Computed values

Within DD-r2SCANH with spin-orbit coupling, B3NO10Pb3 in Pnma, No. 62 (at the r2SCAN geometry) is found to have a computed smallest valence-to-conduction band separation at the same k-point of 5.56 eV.
As measured, MgO (Fm-3m) has a highest zone-centre phonon of 401 cm⁻¹ (rocksalt, powder, IR absorption). Within PBEsol, magnesium oxide in Fm-3m, No. 225 (remark: without LO-TO splitting) is found to have a top zone-centre optical mode of 387 cm-1.
ZnAs in Pbca was studied in LAK, where its E_f equals -0.2 eV per atom.
In experiments on Yb (phase not stated), the cohesive energy is 36.5 kcal/mol, or 1.58 eV per atom (heat of vaporization at 0 K). ytterbium in Fm-3m, No. 225 was studied in r2SCAN, where its cohesive energy equals 2.07 eV per atom.
In experiments on CaMoO4 (I41/a), the volume is 12.99 Å³/atom (298 K, diffraction). Within LDA, scheelite-type CaMoO4 in I41/a is found to have a volume of 12 Å3/atom.
Within r2SCAN, cubic boron arsenide is found to have an optical permittivity ε_opt of 9.32.
Within HSE06, La3LuSe6 in Pnnm, No. 58 is found to have an E_f of -2.2 eV per atom.
When PdSe (P42/mbc) is measured, the volume is 19.50 Å³/atom (153 K, diffraction). palladium(II) selenide in P4_2/mbc, No. 135 was studied in B3LYP, where its volume equals 21 Å3/atom.
Experiment gives BiTeI (P3m1) an optical gap of 0.45 eV (295 K, indirect edge, includes energy of participating phonon, absorption edge). Within PBEsol, bismuth telluroiodide in P3m1, No. 156 is found to have a computed VBM–CBM gap of 1.1 eV.
lanthanum oxysulfate in C2/c, No. 15 was studied in r2SCAN, where its volume equals 14 Å3/atom.
In the lab, CuF2 (P21/c) shows an ordered moment of 0.75 μB (monoclinic distorted rutile, for Cu, neutron powder diffraction). monoclinic copper(II) fluoride was studied in revPBE+D3, where its spin moment per Cu atom equals 0.64 μ_B.
As measured, CuSe (P63/mmc) has a volume of 19.31 Å³/atom (diffraction). Within HSE06+D3, klockmannite CuSe in P63/mmc is found to have a volume of 19 Å3/atom.
Within DD-RSH-CAM, lithium metasilicate in Cmc2_1, No. 36 (at the r2SCAN geometry) is found to have a computed VBM–CBM gap of 9.8 eV.
When Ba2YCu4O8 (Cmmm) is measured, the bulk modulus is 106 GPa (Birch equation fit to low-pressure data, with B'=39, neutron diffraction under pressure). Within HSEsol, Ba2YCu4O8 in Cmmm is found to have a compression modulus of 124 GPa.
Measurements on TbMnO3 (Pnma) find a static permittivity of 20.27 (single crystal, along c, 300 K, infrared reflectivity). orthorhombic terbium manganite was studied in HSE06, where its ε_s equals 18.
Cu2Sc in I4/mmm, No. 139 was studied in HSE06, where its volume equals 15 Å3/atom.